Calculated properties

When As6 Ga7 Sb1 (space group R3m) is calculated with PET-OMAD-S (machine-learned potential), the min. optical phonon freq. at Γ (imag. as negative) is 30.69 cm-1. We ran vdW-DF-cx on ordered Mg<sub>0.75</sub>Zn<sub>0.25</sub>O (space group P4/mmm) (-2.4% uniaxial strain along [001]) and found that its energy relative to the unstrained structure is 4.498 meV atom⁻¹ and its uniaxial stress (+ tensile, − compressive) is -6.540 GPa. When C1 N2 Ti3 (space group P-3m1) (+1.5% biaxial strain in the (0001) plane) is calculated with GFN1-xTB (tight binding), the min. optical phonon freq. at Γ (imag. as negative) is 117.3 cm-1. When scandium indium oxide (ScIn<sub>3</sub>O<sub>6</sub>) (space group R3) (-1.5% biaxial strain in the (0001) plane) is calculated with WC, the theoretical bandgap is 2.05 eV. When C2 Ge2 Pb1 Si3 (space group P3m1) is calculated with SevenNet-0 (machine-learned potential) (remark: doubtful: it includes the strain energy of another functional's geometry), the ΔH<sub>f</sub> is 0.20 eV per atom. We ran r2SCAN on calcium osmium hydride (Ca<sub>2</sub>OsH<sub>6</sub>) (space group Fm-3m) and found that its theoretical smallest valence-to-conduction band gap at the same k-point is 3.133 eV. When AuCuSn<sub>2</sub> intermetallic (space group P-3m1) (-3% uniaxial strain along [0001]) is calculated with optB88-vdW (remark: doubtful), the energy relative to the unstrained structure is 7.333 meV atom⁻¹. When cobalt nickel vanadium oxide (CoNiV<sub>4</sub>O<sub>12</sub>) (space group C2) is calculated with r2SCAN, the magnetic moment is 0.06 Bohr magnetons per atom. When O5 Pb2 Te1 (space group C2/c) is calculated with PBEsol, the direction-averaged hole mass m<sub>h</sub> (harmonic mean) is 1.404 m_0. We ran SevenNet-0 (machine-learned potential) on ordered Hg<sub>0.125</sub>Cd<sub>0.875</sub>S<sub>0.75</sub>Te<sub>0.25</sub> (space group P3m1) and found that its elastic modulus C<sub>44</sub> is 10.69 GPa, its isotropic Poisson ratio (VRH) is 0.371, its isotropic aggregate V<sub>P</sub> is 3.423 km s⁻¹, its transverse sound velocity v<sub>t</sub> of the polycrystalline aggregate is 1.550 km s⁻¹ and its Θ<sub>D</sub> (elastic) is 170.0 K. When CoPd (space group P-6m2) is calculated with r2SCAN, the density of electronic states g(E) within roughly 0.2 eV on either side of the Fermi level is 0.896 states/eV per atom, the average band velocity magnitude at E<sub>F</sub> is 3.723 10⁵ m/s, the DOS spin polarization near E<sub>F</sub> is -72.53 % and the maximum spin magnetic moment on a single atom is 2.095 μB. Experiment gives CoPd (alloy, Fm-3m) an ordered moment of 2 μB (for Co, neutron diffuse scattering). We ran PBEsol on Li<sub>2</sub>CdPb intermetallic (space group Fm-3m) and found that its bulk modulus is 37 GPa. We ran PBE on vanadium nickel boride (V<sub>6</sub>Ni<sub>6</sub>B) (space group Fd-3m) and found that its ΔH<sub>f</sub> is -0.14 eV per atom. We ran HSE06@PBE on an isolated sheet of ordered GeTe<sub>0.5</sub>Se<sub>0.5</sub> (-1% uniaxial strain along a shortest lattice vector) and found that its theoretical bandgap is 1.09 eV. When rubidium tantalate (space group Amm2) is calculated with LDA (remark: doubtful: the cell is unstable against strain in DFT), the G<sub>Hill</sub> is 112.6 GPa, the Young's modulus E in the Hill approximation is 282.5 GPa, the isotropic Poisson ratio (VRH) is 0.255, the isotropic aggregate V<sub>P</sub> is 6.454 km s⁻¹, the transverse sound velocity v<sub>t</sub> of the polycrystalline aggregate is 3.702 km s⁻¹ and the Θ<sub>D</sub> (elastic) is 524.6 K. We ran HSE06 on ordered Sc<sub>0.5</sub>Al<sub>0.5</sub>N (space group P3m1) (+2.4% uniaxial strain along [11-20]) and found that its theoretical bandgap is 4.34 eV.